Simulation summary

compound; symmetry; system; measured; functional; remark; result
trigonal ZnSbP; P3m1, no. 156; -; -; r2SCAN+rVV10; -; "density of electronic states g(E) within roughly 0.2 eV on either side of the Fermi level 0.323 states/eV per atom; mean magnitude of the group velocity on the Fermi surface 9.174 10⁵ m/s; VRH shear modulus G 33.64 GPa; Hill Young's modulus E_H 87.59 GPa; C11 129.5 GPa; C12 37.77 GPa"
orthorhombic HfSeH2; Pmn2_1, no. 31; -; -; GGA-PBEsol; -; density of electronic states g(E) within roughly 0.2 eV on either side of the Fermi level 0.009 states/eV per atom
TiCu3In4; P4/mmm; -; -; HSE; -; density of electronic states g(E) within roughly 0.2 eV on either side of the Fermi level 0.370 states/eV per atom
rhombohedral Ag3PtTa2; R-3m, no. 166; -; -; AM05; -; density of electronic states g(E) within roughly 0.2 eV on either side of the Fermi level 1.339 states/eV per atom
cubic InNiRhCd; F-43m, no. 216; -; -; GGA-PBEsol; -; "density of electronic states g(E) within roughly 0.2 eV on either side of the Fermi level 0.607 states/eV per atom; mean magnitude of the group velocity on the Fermi surface 4.581 10⁵ m/s"
orthorhombic Ni5V; Cmmm, no. 65; -; -; vdW-DF-cx; -; density of electronic states g(E) within roughly 0.2 eV on either side of the Fermi level 1.085 states/eV per atom
MoSi2-type PdZr2; I4/mmm, no. 139; -; -; HSE; -; "density of electronic states g(E) within roughly 0.2 eV on either side of the Fermi level 0.469 states/eV per atom; mean magnitude of the group velocity on the Fermi surface 6.212 10⁵ m/s"
ScW2B6; P6/mmm; -; -; HSE; doubtful; density of electronic states g(E) within roughly 0.2 eV on either side of the Fermi level 0.308 states/eV per atom
hexagonal RhLaP; P6_3/mmc, no. 194; -; -; sX-LDA; doubtful: the average over energy may be far from the value at the Fermi level itself, and can even change the other way; density of electronic states g(E) within roughly 0.2 eV on either side of the Fermi level 0.556 states/eV per atom
Au2InZn3; P-4m2; on the lattice of Au2InAl3; -; DFT-LDA; -; density of electronic states g(E) within roughly 0.2 eV on either side of the Fermi level 0.327 states/eV per atom
orthorhombic Cu2Ba3O5; Immm, no. 71; -; -; HISS; -; density of electronic states g(E) within roughly 0.2 eV on either side of the Fermi level 0.132 states/eV per atom
tetragonal SnAg2Mg; P4/mmm, no. 123; -; -; HSE; -; density of electronic states g(E) within roughly 0.2 eV on either side of the Fermi level 0.256 states/eV per atom
CoNiAgIr; Pmm2; +1% uniaxial strain along [010], other dimensions held; -; r²SCAN; -; "density of electronic states g(E) within roughly 0.2 eV on either side of the Fermi level 0.896 states/eV per atom; mean magnitude of the group velocity on the Fermi surface 2.670 10⁵ m/s; spin polarization P close to the Fermi level -54.76 %; maximum local spin moment 2.162 μB; strain-induced change in total energy 1.322 meV/atom; uniaxial normal stress (compression negative) 3.116 GPa"
hexagonal ZnGaZr6; P-6m2, no. 187; -; -; LAK; -; density of electronic states g(E) within roughly 0.2 eV on either side of the Fermi level 0.983 states/eV per atom
trigonal Ti2VSiC4; P3m1, no. 156; -; -; OFR2; -; density of electronic states g(E) within roughly 0.2 eV on either side of the Fermi level 0.327 states/eV per atom
tetragonal AlLa2SrC; P4/mmm, no. 123; at the lattice parameters of SrLa2AlO; -; OFR2; -; density of electronic states g(E) within roughly 0.2 eV on either side of the Fermi level 1.004 states/eV per atom
orthorhombic Sn4Ga2Pt2SrBa; Amm2, no. 38; -; -; GGA-PBEsol; -; density of electronic states g(E) within roughly 0.2 eV on either side of the Fermi level 0.322 states/eV per atom
Nb2VMn3; P4/mmm; -; -; GGA-PBEsol; -; "density of electronic states g(E) within roughly 0.2 eV on either side of the Fermi level 0.370 states/eV per atom; VRH shear modulus G 99.87 GPa; Hill Young's modulus E_H 263.7 GPa; C11 467.3 GPa; C12 125.4 GPa; C13 137.5 GPa"
tetragonal PdPtFeTa; I-4m2, no. 119; -; -; GGA-PBEsol; -; "density of electronic states g(E) within roughly 0.2 eV on either side of the Fermi level 1.094 states/eV per atom; mean magnitude of the group velocity on the Fermi surface 2.430 10⁵ m/s; spin polarization P close to the Fermi level -68.75 %; VRH shear modulus G 98.48 GPa; Hill Young's modulus E_H 260.3 GPa; C11 327.9 GPa"
cubic HfV4Zr; F-43m, no. 216; -; -; rev-vdW-DF2; -; density of electronic states g(E) within roughly 0.2 eV on either side of the Fermi level 1.994 states/eV per atom
trigonal VHfS2Te2; P-3m1, no. 164; -; -; rVV10+SOC; -; "density of electronic states g(E) within roughly 0.2 eV on either side of the Fermi level 0.705 states/eV per atom; maximum local spin moment 1.422 μB; max. abs. orbital moment on a single atom 0.035 μB"
Y2SiTe; P4/mmm; -; -; TM; -; "density of electronic states g(E) within roughly 0.2 eV on either side of the Fermi level 0.257 states/eV per atom; mean magnitude of the group velocity on the Fermi surface 5.039 10⁵ m/s"
tetragonal Ru3Ta2La; P4/mmm, no. 123; -; -; OFR2; -; density of electronic states g(E) within roughly 0.2 eV on either side of the Fermi level 0.651 states/eV per atom
tetragonal AuNiTa2; P4mm, no. 99; -; -; DFT-LDA; -; "density of electronic states g(E) within roughly 0.2 eV on either side of the Fermi level 0.686 states/eV per atom; mean magnitude of the group velocity on the Fermi surface 2.859 10⁵ m/s"
orthorhombic AlNiCoTi; Pmmm, no. 47; -; -; GGA-PBEsol; -; "density of electronic states g(E) within roughly 0.2 eV on either side of the Fermi level 0.795 states/eV per atom; mean magnitude of the group velocity on the Fermi surface 3.285 10⁵ m/s; VRH shear modulus G 73.72 GPa; Hill Young's modulus E_H 195.3 GPa; intraband plasma frequency ω_p (isotropic average) 4.679 eV; mean ρ_0 × λ over crystal directions 8.646 10⁻¹⁶ Ω m²"
orthorhombic In3SbP2As2; Amm2, no. 38; at the lattice parameters of In3GaP2As2; -; GGA-PBEsol; -; density of electronic states g(E) within roughly 0.2 eV on either side of the Fermi level 0.267 states/eV per atom
monoclinic PbCdCu2STe3; Cm, no. 8; -; -; GGA-PBEsol; -; "density of electronic states g(E) within roughly 0.2 eV on either side of the Fermi level 0.277 states/eV per atom; VRH shear modulus G 15.99 GPa; Hill Young's modulus E_H 43.49 GPa; ν_H 0.360; longitudinal sound velocity v_l (polycrystalline) 3.374 km s⁻¹; aggregate shear-wave velocity V_S 1.577 km s⁻¹"
tetragonal RhYBC; P4/nmm, no. 129; -; -; r²SCAN; -; density of electronic states g(E) within roughly 0.2 eV on either side of the Fermi level 0.379 states/eV per atom
L12 Rh3Ti; -; +3% [111] uniaxial strain, lateral dimensions fixed; -; GGA-PBEsol; -; "density of electronic states g(E) within roughly 0.2 eV on either side of the Fermi level 0.956 states/eV per atom; mean magnitude of the group velocity on the Fermi surface 3.927 10⁵ m/s; strain-induced change in total energy 18.43 meV/atom; uniaxial normal stress (compression negative) 13.68 GPa"
cubic SnAu2Cd; Fm-3m, no. 225; -; -; HISS+SOC; -; "density of electronic states g(E) within roughly 0.2 eV on either side of the Fermi level 0.392 states/eV per atom; mean magnitude of the group velocity on the Fermi surface 11.47 10⁵ m/s"
MnP-type NiGe; -; -1% uniaxial strain parallel to [001]; -; GGA-PBEsol; -; "density of electronic states g(E) within roughly 0.2 eV on either side of the Fermi level 0.288 states/eV per atom; strain-induced change in total energy 0.461 meV/atom; uniaxial normal stress (compression negative) -1.145 GPa"
Ta; Im-3m; -; plasma energy 7.2 eV (295 K, Drude fit); GGA-PBEsol; -; "density of electronic states g(E) within roughly 0.2 eV on either side of the Fermi level 1.330 states/eV per atom; mean magnitude of the group velocity on the Fermi surface 6.051 10⁵ m/s; intraband plasma frequency ω_p (isotropic average) 9.104 eV; mean ρ_0 × λ over crystal directions 4.128 10⁻¹⁶ Ω m²"